DFT results

When C6H8B2O4 in P-1 (+1.2% biaxial strain in the (010) plane) is calculated with GW (G₀W₀@r²SCAN), the calculated band-gap energy is 5.82 eV. When Cd5Sn3 in P4/mmm (on the lattice of In5Sn3) is calculated with DFT-HSE06 (remark: doubtful: it relaxed to a cell whose proportions differ from the given one's by over 8%), the calculated band-gap energy is 0.00 eV. When Mg4PdHg2 in R-3m is calculated with HISS, the calculated band-gap energy is 0.00 eV. When Sr2SnTe3 in P-3m1 (on the lattice of Ca2SnTe3) is calculated with SCAN, the calculated band-gap energy is 1.51 eV. When In5AsSb4 in Cmmm is calculated with DFT-PBEsol, the calculated band-gap energy is 0.00 eV. When Mg2RuH6 in Fm-3m (at 12 GPa) is calculated with DFT-HSE06, the calculated band-gap energy is 4.49 eV. When MgCd3Te4 in P-4m2 is calculated with DFT-HSE06, the calculated band-gap energy is 1.86 eV. We ran TM on IrSi2 in C2/m and found that its calculated band-gap energy is 0.00 eV. We ran DFT (LDA) on TaTiMoPd in P4mm (+1.5% shear strain between [100] and [001]) and found that its calculated band-gap energy is 0.00 eV. When BaHfAsPO8 in Cm (+2.4% biaxial strain in the (100) plane) is calculated with B3LYP, the calculated band-gap energy is 6.55 eV. We ran M06-SX on Sr3Ag2Zn2Sb4 in P-3m1 and found that its calculated band-gap energy is 0.00 eV. We ran HISS on Pt2CoAl4 in P4/mmm and found that its calculated band-gap energy is 0.00 eV. We ran DFT-HSE06 on Na2SiAsP in Ima2 and found that its calculated band-gap energy is 1.45 eV. When CaV2In4 in I4/mmm is calculated with r²SCAN+rVV10 (remark: not the ground state), the calculated band-gap energy is 0.00 eV. When Ta2MoPd9 in P4/mmm (+3.6% biaxial strain in the (001) plane, other dimensions held) is calculated with DFT-r2SCAN, the calculated band-gap energy is 0.00 eV. We ran DFT-r2SCAN on Sc2Zn5In in Amm2 and found that its calculated band-gap energy is 0.00 eV. When Ba2La2O5 in P2_1/c (-0.75% biaxial strain in the (001) plane) is calculated with GW (G₀W₀@PBEsol) (remark: doubtful: the step to a band edge, which was taken from another method's bands, may not hold here), the calculated band-gap energy is 5.45 eV. When beta′-TaRu (+0.5% biaxial strain in the (100) plane) is calculated with DFT-HSE06, the calculated band-gap energy is 0.00 eV. We ran DD-RSH-CAM on RbMnSb in P4/nmm and found that its calculated band-gap energy is 1.65 eV. We ran HSE06+D3(BJ) on C12H9NOS2 in P2_1/c (at 1 GPa) and found that its calculated band-gap energy is 3.42 eV. When ScGaAl2O6 in P-3m1 (+1.5% uniaxial strain along [0001]) is calculated with PBE0, the calculated band-gap energy is 5.92 eV. We ran AM05 on LiZrPdIn in P-43m and found that its calculated band-gap energy is 0.00 eV. When Ti6In2O in Fm-3m is calculated with PBEsol0 (remark: doubtful), the calculated band-gap energy is 1.06 eV. When HgF (dimercury difluoride) in I4/mmm (at 1.5 GPa) is calculated with vdW-DF-cx, the calculated band-gap energy is 0.44 eV. We ran DFT (LDA) on Ag2CdSiS4 in I-42m and found that its calculated band-gap energy is 0.82 eV. In the lab, Ag2CdSiS4 (Pmn21) shows a band gap of 2.56 eV (powder, diffuse reflectance). We ran PBEsol+DMFT on MnFePd2Ni4 in Pmm2 and found that its calculated band-gap energy is 0.00 eV. When BaCa2GaO4F in I4/mcm is calculated with DFT-HSE06, the calculated band-gap energy is 5.90 eV. We ran DD-r²SCANH on Ca2ZrTiO6 in P4/mmm and found that its calculated band-gap energy is 3.67 eV. When MgLi2PbS4 in I-42m is calculated with r²SCAN-L, the calculated band-gap energy is 1.37 eV. We ran HISS on MnAu2Ga in Pmmm and found that its calculated band-gap energy is 0.00 eV. We ran r²SCAN0 on C2N2O in Pbca and found that its calculated band-gap energy is 7.77 eV. We ran HSEsol on TiAu4 in I4/m (-1% biaxial strain in the (001) plane) and found that its calculated band-gap energy is 0.00 eV.